[r²SCAN] PtGe2SeTe2 (space group Imm2): cell volume per atom = 25.4 Å³/atom
[GGA-PBEsol] Au6In5Bi (space group R32): cell volume per atom = 22.4 Å³/atom
[rVV10] C10H8N2S2 (space group P21/c), at 4 GPa: cell volume per atom = 9.0 Å³/atom [measured: C10H8N2S2 (P21/c) at ambient pressure: volume 10.94 Å³/atom (153 K, diffraction)]
[GGA-PBEsol] ordered AlAs0.875Sb0.125 (space group I-42m, no. 121): cell volume per atom = 23.7 Å³/atom
[r²SCAN] CoLaSi2 (space group Cmcm, no. 63): cell volume per atom = 17.9 Å³/atom
[HSE03] Nb3Ru4Sn (space group R-3m): cell volume per atom = 15.7 Å³/atom
[HSE] Li3S3TaTe (space group R3m, no. 160): cell volume per atom = 29.8 Å³/atom
[rev-vdW-DF2] NbW3Se6Te2 (space group P-6m2), +0.8% uniaxial strain along [1-100]: cell volume per atom = 22.0 Å³/atom